Simulation summary

ordered HgSe0.8S0.2 [P3m1, No. 156] was studied in r2SCAN+rVV10, where its volume equals 28 Å³ per atom.
Sr16Mn7HfMo8O48 [P-1, No. 2] was studied in r2SCAN+U, where its volume equals 13 Å³ per atom.
Ta3GaB (tantalum gallium boride) [Cmcm, No. 63] was studied in DFT (r2SCAN), where its volume equals 15 Å³ per atom.
Within hybrid DFT (HSE06), Bi2O2S [Pnnm, No. 58] is found to have a volume of 18 Å³ per atom.
Within DFT (r2SCAN), TbPt2Cu3 intermetallic [P6/mmm, No. 191] is found to have a volume of 16 Å³ per atom.
Within DFT (r2SCAN), Fe2Rh [Cmcm] is found to have a volume of 13 Å³ per atom.
AgMgGaTe3 (silver magnesium gallium telluride) [C2221, No. 20] was studied in HSE06+D3, where its volume equals 30 Å³ per atom.
Within DFT (r2SCAN), ordered inverse spinel Zn2SnO4 [P4122, No. 91] is found to have a volume of 12 Å³ per atom.
CrB-type NiB was studied in r2SCAN+rVV10, where its volume equals 8 Å³ per atom. When NiB (Cmcm) is measured, the volume is 8.02 Å³/atom (diffraction).
Within r2SCANh, ordered Al2CSe0.5S0.5 [I-4, No. 82] is found to have a volume of 16 Å³ per atom.
Within DFT (r2SCAN), Ga4SnO7 (gallium tin oxide) [Pmn21, No. 31] is found to have a volume of 15 Å³ per atom.
AgCuCdSnSe4 [I-4, No. 82] was studied in hybrid DFT (HSE06), where its volume equals 26 Å³ per atom.
Within DFT (r2SCAN), RbMg3Al8 intermetallic [P3m1, No. 156] is found to have a volume of 24 Å³ per atom.
Within r2SCAN+rVV10, CuBe2GaSe4 [I-42m] is found to have a volume of 19 Å³ per atom.
Within DFT (r2SCAN), Nb3Be2B2 (niobium beryllium boride) [Immm, No. 71] is found to have a volume of 11 Å³ per atom.
SnSb2Te4 [R-3m, No. 166] was studied in r2SCAN+rVV10, where its volume equals 33 Å³ per atom. When it is measured, the volume is 31.94 Å³/atom (diffraction).
Within r2SCAN+rVV10, Sr3(AsO4)2 [R-3m, No. 166] is found to have a volume of 14 Å³ per atom.
Al35SiAs18P18 [Pm] was studied in r2SCANh, where its volume equals 21 Å³ per atom.
kuramite Cu3SnS4 was studied in HSE06+D3, where its volume equals 19 Å³ per atom.
Within DFT (r2SCAN), Ir4Zn3Si [Im-3m] is found to have a volume of 13 Å³ per atom.
Within r2SCAN+D4, GeAs2Te4 [R-3m, No. 166] is found to have a volume of 28 Å³ per atom.
Ca3Pd2 intermetallic [R-3, No. 148] was studied in DFT (r2SCAN), where its volume equals 26 Å³ per atom.
BaSbSe2F [P-1, No. 2] was studied in r2SCAN+rVV10, where its volume equals 27 Å³ per atom. Experimentally, it has a volume of 26.88 Å³/atom (293 K, diffraction).
Ti3AuN (titanium gold nitride) [Pm-3m, No. 221] was studied in revTPSS, where its volume equals 14 Å³ per atom.
Within DFT (r2SCAN), cubic pyrochlore Cd2Nb2O7 is found to have a volume of 13 Å³ per atom. Experiment gives it a volume of 12.67 Å³/atom (diffraction).
Within DFT (r2SCAN), MnIn8V7O32 (manganese indium vanadium oxide) [Fmm2, No. 42] is found to have a volume of 14 Å³ per atom.
Li5Nb6O18 (lithium niobium oxide) [P1, No. 1] was studied in DFT (r2SCAN), where its volume equals 11 Å³ per atom.
Within hybrid DFT (HSE06), scheelite-type PbMoO4 is found to have a volume of 15 Å³ per atom. In experiments on it, the volume is 14.90 Å³/atom (diffraction).
Within r2SCAN+rVV10, enargite-type Cu3PS4 is found to have a volume of 17 Å³ per atom. Experiment gives Cu3PS4 (Pmn21) a volume of 17.52 Å³/atom (diffraction).
Within DFT (r2SCAN), Nb3V intermetallic [Fm-3m, No. 225] is found to have a volume of 17 Å³ per atom.
Within DFT (r2SCAN), MgIr6Al5 intermetallic [Immm, No. 71] is found to have a volume of 14 Å³ per atom.
Within DFT (r2SCAN), Mn2Ni5Ge (manganese nickel germanide) [P4/mmm, No. 123] is found to have a volume of 12 Å³ per atom.